Computed values

Measurements on VMnCoGa (alloy, Fm-3m) find a saturation moment per atom of 0.0925 μB (5 K, magnetization).
Q: What does DFT-r2SCAN give for intermetallic VMnCoGa [P$\bar{4}$3m]?
A: The magnetic moment is 0.01 μB per atom.

Q: What does DFT-r2SCAN give for CaZrP$_{2}$ (calcium zirconium phosphide) [R$\bar{3}$m]?
A: The magnetic moment is 0.00 μB per atom.

Q: What does DFT-r2SCAN give for KMgCl$_{3}$ (potassium magnesium chloride) [Pnma]?
A: The magnetic moment is 0.00 μB per atom.

Task: estimate the DFT-r2SCAN result for SrAgTeF [P4/nmm].
Answer: magnetic moment 0.00 μB per atom

Task: estimate the DFT-r2SCAN result for intermetallic Ti$_{8}$Nb [I4/mmm].
Answer: magnetic moment 0.00 μB per atom

In the lab, MnFeCoGe (F-43m) shows a saturation moment per atom of 0.95 μB (quaternary Heusler, Y type, quoted from earlier experiment).
Q: What does DFT-r2SCAN give for MnFeCoGe [F-43m]?
A: The magnetic moment is 1.01 μB per atom.

Task: estimate the r²SCAN+rVV10 result for NaInSi$_{2}$O$_{6}$ [C2/c].
Answer: magnetic moment 0.00 μB per atom

Task: estimate the r²SCAN+U result for NiTiTeO6 [P4_2nm].
Answer: magnetic moment 0.00 μB per atom

Q: What does DFT-r2SCAN give for ZnAl2Se2S2 [Imma]?
A: The magnetic moment is 0.00 μB per atom.

Q: What does r²SCAN+D4 give for IrVI6 [P-31m] (remark: the magnetic order is undecided)?
A: The magnetic moment is 0.00 μB per atom.

Task: estimate the DFT-r2SCAN result for Ba3In2O5F2 [I4/mmm].
Answer: magnetic moment 0.00 μB per atom

Task: estimate the r²SCAN+U+rVV10 result for brannerite-type MnV$_{2}$O$_{6}$ [C2/m] (remark: the magnetic order is undecided).
Answer: magnetic moment 0.56 μB per atom

Experiment gives SmCd (Pm-3m) a saturation moment per atom of 0.025 μB (polycrystal, 77 K, magnetization).
Q: What does DFT-r2SCAN give for CsCl-type SmCd [Pm$\bar{3}$m] (remark: 4f moments left out)?
A: The magnetic moment is 0.24 μB per atom.

Q: What does DFT-HSE06 give for MnWO4 [P2/c]?
A: The magnetic moment is 0.00 μB per atom.

Q: What does r²SCAN+U give for FeGa2O4 [Imma]?
A: The magnetic moment is 0.00 μB per atom.

Task: estimate the DFT-r2SCAN result for intermetallic Fe$_{4}$CoAl [P3m1].
Answer: magnetic moment 2.00 μB per atom